Calculated properties

r²SCAN+rVV10 predicts that Cr2Mg2S5 in Pmm2 (remark: the magnetic order is undecided) has a site magnetic moment (max.) of 2.79 μB, a μ_0M_s of 0.42 T and an energy of the lowest non-ferromagnetic order relative to the ferromagnetic state of 0.0 meV per magnetic atom.
r²SCAN+rVV10 predicts that CBi in P21 has a computed electronic band gap of 0.00 eV.
DFT (r2SCAN) gives W3Zr2B3 in P21/m a ΔHf of -0.56 eV/atom.
r²SCAN+rVV10 predicts that Ti5Te6 in C2/c has a ΔHf of -0.83 eV/atom.
r²SCAN+rVV10 predicts that PbTlOI in C2/m has a ΔHf of -0.99 eV/atom.
DFT (r2SCAN) gives ReMgN3 in Aem2 a net spin moment of 0.00 μB/atom.
hybrid DFT (HSE06) predicts that Cu2SiS3 in Imm2 has a computed direct gap Eg^dir of 1.18 eV. Measurements on Cu2SiS3 (Cc) find a band gap of 2.56 eV (powder).
DFT (r2SCAN) gives MnW4Si2 in C2/m a site magnetic moment (max.) of 2.59 μB, a μ_0M_s of 0.00 T, a modulus of the electron spin polarization P(EF) of 0.00 % and an energy of the lowest non-ferromagnetic order relative to the ferromagnetic state of -68 meV per magnetic atom.
DFT (r2SCAN) gives Pd2C in Amm2 a calculated density of 9.89 g/cm³, an E_coh of 4.67 eV/atom and a DOS(EF) of 0.27 per eV per atom.
r²SCAN+U gives MnSrSi2O6 in C2/c a volume per atom of 12.1 Å3/atom.
DFT (r2SCAN) predicts that In3C2F in P1 has a net spin moment of 0.00 μB/atom.
DFT (r2SCAN) gives the Tc4TaZr3C4 (010) surface in Pma2 an E_surf of 1.88 J m-2.
DFT (r2SCAN) predicts that RhCo2Si in Pnma has a site magnetic moment (max.) of 1.97 μB, a μ_0M_s of 0.83 T, a modulus of the electron spin polarization P(EF) of 34 % and an energy of the lowest non-ferromagnetic order relative to the ferromagnetic state of 17 meV per magnetic atom.
DFT (r2SCAN) predicts that Mg2P3I in R-3m has a ΔHf of -0.56 eV/atom.
DFT (r2SCAN) gives ScGeO5B in P21/c a calculated density of 4.47 g/cm³, a ΔE vs. competing phases of 27 meV atom⁻¹ and an E_coh of 6.24 eV/atom.
r²SCAN+rVV10 predicts that the BeCN2 (210) surface in I-42d has an E_surf of 0.59 J m-2.
DFT (r2SCAN) predicts that Nb8Mn12Be3Al in P2/m has a site magnetic moment (max.) of 2.74 μB, a μ_0M_s of 0.00 T and a modulus of the electron spin polarization P(EF) of 0.00 %.
DFT (r2SCAN) predicts that TaNb3Be4B4 in P-6m2 has a ΔHf of -0.72 eV/atom.
DFT (r2SCAN) predicts that CaHfO in Cm has a net spin moment of 0.00 μB/atom.
DFT (r2SCAN) gives the AlGaZnAs2S (01-13) surface in P3m1 an E_surf of 0.79 J m-2.
DFT (r2SCAN) gives Al2InMn in P4/nmm a calculated density of 5.33 g/cm³, a ΔE vs. competing phases of 32 meV atom⁻¹, an E_coh of 3.37 eV/atom and a DOS(EF) of 0.39 per eV per atom.
hybrid DFT (HSE06) predicts that HgFr2O2 in R-3m has a computed electronic band gap of 3.10 eV.
r²SCAN+rVV10 predicts that the Th9La3Sb13Te3 (10-11) surface in R3 (remark: may be polar) has an E_surf of 1.03 J m-2.
r²SCAN+rVV10 predicts that Ni3P2 in I4/mmm (NSP calculation) has a volume per atom of 13.1 Å3/atom.
DFT-PBEsol predicts that FeMnB2 in Pmmn has a shear modulus G of 173 GPa and a Young's modulus of elasticity of 433 GPa.
r²SCAN+U gives SrNi2P2O8 in R-3 a computed direct gap Eg^dir of 4.34 eV.
PBEsol+DMFT at 600 K gives rutile manganese dioxide (double counting: following, bands: pbesol, kelvin: 600) a magnetic-ion share of the DOS at whichever edge of that gap has the smaller share of 64 %.
r²SCAN+U gives Cu4O6SeF2 in C2 a volume per atom of 13.3 Å3/atom.
DFT (r2SCAN) gives Mo3InN5 in Amm2 (remark: the magnetic order is undecided) a net spin moment of 0.02 μB/atom.
HSE06+D3 predicts that FeLa2S4 in P21/m has a volume per atom of 22.3 Å3/atom.
DFT (r2SCAN) predicts that Al3OF7 in C2 has a calculated density of 3.62 g/cm³, a ΔE vs. competing phases of 73 meV atom⁻¹ and an E_coh of 5.51 eV/atom.
DFT (r2SCAN) gives Co2CrNb in F-43m a ΔHf of 0.18 eV/atom.